{"compound": "Cd2MgS3", "space_group": "I-4m2, #119", "method": "DFT (PBE)", "length of lattice vector a [Å]": 4.145, "c lattice constant [Å]": 17.48}
{"compound": "Nb3WSe4S4", "space_group": "P1", "method": "PBE+D3(BJ)", "average distance d_avg from Nb to the 6 nearest atoms [Å]": 2.525}
{"compound": "MgZnO2", "space_group": "P4/mmm", "method": "r2SCAN meta-GGA", "mean atomic volume [Å³ per atom]": 9.5}
{"compound": "Al4GaP5", "space_group": "Imm2, #44", "method": "DFT (PBE)", "hole effective mass (harmonic mean over directions) [m_0]": 0.319}
{"compound": "SiO2", "space_group": "P21, #4", "system": "(1 0 0) facet, 4.4 Å thick film", "experimental value": "SiO2 (amorphous): ionisation energy = 9.4 eV", "method": "RPBE", "ionization energy [eV]": 8.29}
{"compound": "Cu2Sb", "system": "thin (001)-oriented layer, around 12 angstroms thick, outermost antimony swapped out for arsenic", "method": "PW91", "density of states within about 0.2 eV of the Fermi energy [states/eV per atom]": 0.441}
{"compound": "Ti8C5", "space_group": "R-3m, #166", "system": "nitrogen dopant on a carbon site (site 2 of 3), 1 out of 10", "method": "DFT (PBEsol)", "remark": "doubtful: it includes the strain energy of another functional's geometry", "substitution energy [eV]": -2.69}
{"compound": "BeGeAs2", "space_group": "R3m, #160", "system": "(11-20) facet, 5.7 Å thick film", "method": "PBE+rVV10L", "density of states within about 0.2 eV of the Fermi energy [states/eV per atom]": 0.274}
{"compound": "PtZrGe2", "space_group": "Pmn21, #31", "system": "(1 0 0) facet, 8.2 Å thick film", "method": "DFT (PBE)", "density of states within about 0.2 eV of the Fermi energy [states/eV per atom]": 0.530}
{"compound": "W3MoSi8", "space_group": "P2/m", "system": "neutral Si vacancy (site 1 of 4), 24-atom cell", "method": "r2SCAN meta-GGA", "density of states within about 0.4 eV of the Fermi energy [states/eV per atom]": 0.349}
{"compound": "Bi2ZnCdK2", "space_group": "P-6m2, #187", "system": "(11-20) facet, 9.6 Å thick film", "method": "r2SCAN meta-GGA", "surface energy γ [J m⁻²]": 0.35}
{"compound": "Ag3Au", "space_group": "P63/mmc, #194", "system": "(0001) facet, 4.8 Å thick film", "method": "DFT (PBE)", "remark": "doubtful", "density of states within about 0.2 eV of the Fermi energy [states/eV per atom]": 0.281}
{"compound": "Ag2Li", "space_group": "P-3m1, #164", "system": "(0001) facet, 20.6 Å thick film", "method": "r2SCAN meta-GGA", "work function φ [eV]": 3.93}
{"compound": "Zr3SiO8", "space_group": "P-43m, #215", "system": "neutral oxygen vacancy defect (4-fold site), 48-atom supercell, referenced to the pure elements", "method": "DFT (PBEsol)", "formation enthalpy [eV]": 6.00}
{"compound": "rock-salt ScN", "system": "(0 0 1) facet, 4.5 Å thick film", "experimental value": "bulk ScN (rock salt, Fm-3m): band gap = 1.2 eV (ARPES)", "method": "PW91", "calculated band gap [eV]": 0.46}
{"compound": "Zr2SrBaO6", "space_group": "Fm-3m, #225", "method": "AM05", "me* [m_0]": 0.50}
{"compound": "GaAlIn2S6", "space_group": "R3, #146", "method": "PET-OMAD-S (machine-learned potential)", "K0 [GPa]": 86}
{"compound": "HfSi3O8", "space_group": "P2, #3", "system": "neutral silicon vacancy defect (site 3 of 3), supercell size: 24 atoms", "method": "vdW-DF-cx", "cell spin magnetic moment [Bohr magnetons]": 4, "maximum spin magnetic moment on a single atom [Bohr magnetons]": 0.521}
{"compound": "alpha-Si3N4", "system": "gallium dopant on a silicon site (site 2 of 2), 1 out of 12", "method": "DFT-LDA", "remark": "doubtful", "cell spin magnetic moment [Bohr magnetons]": 0.436, "maximum spin magnetic moment on a single atom [Bohr magnetons]": 0.091}
{"compound": "Ga2InP3", "space_group": "Cmc21, #36", "method": "r2SCAN meta-GGA", "mean atomic volume [Å³ per atom]": 22.0}
{"compound": "W4S3Te5", "space_group": "Pm", "method": "r2SCAN+rVV10", "density of states within about 0.4 eV of the Fermi energy [states/eV per atom]": 0.232}
{"compound": "WCTe", "space_group": "Cmc21, #36", "method": "PBE+D3(BJ)", "density of states within about 0.2 eV of the Fermi energy [states/eV per atom]": 0.490}
{"compound": "ZrHfPb2S6", "space_group": "Pmc21, #26", "method": "PET-OMAD-S+D3(BJ) (machine-learned potential)", "mean atomic volume [Å³ per atom]": 21.4}
{"compound": "tetrataenite (FeNi)", "system": "neutral iron vacancy defect, -4.5% biaxial (001) strain, 32-atom supercell, Fe-rich conditions", "method": "DFT (PBEsol)", "formation enthalpy [eV]": 1.63}